{"compound": "orthorhombic TaMnPt2", "space_group": "Fmmm", "method": "PBEsol+SOC", "average DOS within approximately ±0.4 eV of the Fermi level [states/eV per atom]": 0.630, "maximum local spin moment [μ_B]": 2.920, "magnitude of the largest atomic orbital magnetic moment [μ_B]": 0.023}
{"compound": "Hf2CdC", "space_group": "R-3m", "method": "HSE06", "theoretical band gap [eV]": 0.00}
{"compound": "tetragonal Hf2NbRu2Cu", "space_group": "P4mm", "method": "BEEF-vdW", "atomic volume [Å³ per atom]": 16.7}
{"compound": "tetragonal NbAs (niobium arsenide)", "space_group": "I41md", "system": "+3.6% shear strain between [100] and [001]", "method": "PET-MAD-S 1.6 (machine-learned potential)", "remark": "without LO-TO splitting", "ω_max(Γ) [cm-1]": 275, "experiment": "NbAs (I41md): highest zone-centre phonon 268 cm⁻¹ (at room temperature, by Raman spectroscopy, on a single crystal)"}